compound, symmetry, system, method, result, observed
Cs2Pb3F14, C2/m, -, DFT (r2SCAN), net moment 0.0 μB per atom, -
K2NiPtF6, P4/m, -, r²SCAN+U, density 5.12 g/cm³; energy above competing phases 200 meV/atom, -
Re2Os5B4, R3m, -, DFT (PBE), density 17.79 g/cm³; energy above competing phases 52 meV/atom; cohesive energy 7.71 eV/atom; states at Fermi level 0.43 per eV per atom, -
TaRuSn, F-43m, -, DFT (r2SCAN), volume 20 Å³ per atom, -
LaLuSc2O6, Pmn21, -, DFT (r2SCAN), volume 13 Å³ per atom, -
zavaritskite (BiOF), P4/nmm, -, rev-vdW-DF2, volume 15 Å³ per atom, volume 14.66 Å³/atom (diffraction)
TlAlSi2Te6, P312, -, HSEsol, computed band gap 0.1 eV, -
Rh4Pt4Sb, Cmmm, -, DFT (r2SCAN), density 15.18 g/cm³; energy above competing phases 41 meV/atom; cohesive energy 5.33 eV/atom; states at Fermi level 1.16 per eV per atom, -
double perovskite strontium chromium rhenium oxide, I4/m, -, r²SCAN+rVV10, density 7.17 g/cm³; cohesive energy 5.94 eV/atom; states at Fermi level 0.256 per eV per atom, -
SrCrO2, Amm2, -, r²SCAN+U, lead of parallel spins over the best other order -244.6 meV per magnetic atom, -
Na5NpO6, C2/m, -, DFT (r2SCAN), bulk modulus 60 GPa, -
Fe4O5, I4/m, -, r²SCAN+U, computed band gap 1.1 eV, -
Ca2MnAs2, Ibam, -, DFT (PBE), volume 24 Å³ per atom, -
MgCr2Te4, Fd-3m, -, r²SCAN+rVV10, net moment 0.9 μB per atom, -
BaSnF6, R-3, -, r²SCAN+rVV10, energy of formation -3.4 eV per atom, -
Li3Fe5O12, R3, -, DFT (r2SCAN), volume 9 Å³ per atom, -
manganese ditelluride, Pa-3, -, DFT (PBE), energy of formation -0.1 eV per atom, "formation enthalpy -123.4 kJ/mol, or -0.4263 eV/atom (cubic, 298 K)"
CaRe2O7, Cmc21, -, DFT (r2SCAN), largest atomic moment 0.22 μB; magnetisation 0.00 T; lead of parallel spins over the best other order -32 meV per magnetic atom, -
Gd6IrAg2, P-62m, -, DFT (r2SCAN), shear modulus 17 GPa; Young's modulus 47 GPa, -
CsBaSb, P-62m, -, r²SCAN+rVV10, volume 46 Å³ per atom, -
PbHfO3, Imma, -, DFT (PBE), net moment 0.0 μB per atom, -
iron digermanide, I4/mcm, compare: elements, DFT (PBEsol), volume in PBEsol 13.75 Å³ per atom; formation energy in PBEsol -0.153 eV per atom; largest moment on an atom in PBEsol 1.36 μB, -
LaMnTeO6, C2/c, -, DFT (r2SCAN), volume 14 Å³ per atom, -
CaZn2F6, Aea2, -, DFT (r2SCAN), energy of formation -3.1 eV per atom, -
antimony sesquioxide, Imm2, -, DFT (PBE), computed band gap 3.4 eV, Sb2O3 (phase not stated): band gap 4.2 eV
MgGaSe2Br, P63mc, -, hybrid DFT (HSE06), computed least direct gap 1.98 eV, -
NaIrO3, R-3, -, r²SCAN+rVV10, computed band gap 0.2 eV, -
Cu2InGaSe4, I-4, -, HSEsol, net moment 0.0 μB per atom, -
elpasolite Cs2KAlF6, -, -, hybrid DFT (HSE06), computed least direct gap 9.20 eV, -
YAu6In, Pmm2, -, DFT (PBE), volume 20 Å³ per atom, -
Hf2GeO6, P2/c, -, DFT (r2SCAN), energy of formation -3.1 eV per atom, -
thallous nitrite, C2/c, -, DFT (r2SCAN), energy of formation -0.4 eV per atom, "TlNO2 (cubic, Pm-3m): formation enthalpy -142 kJ/mol (298 K)"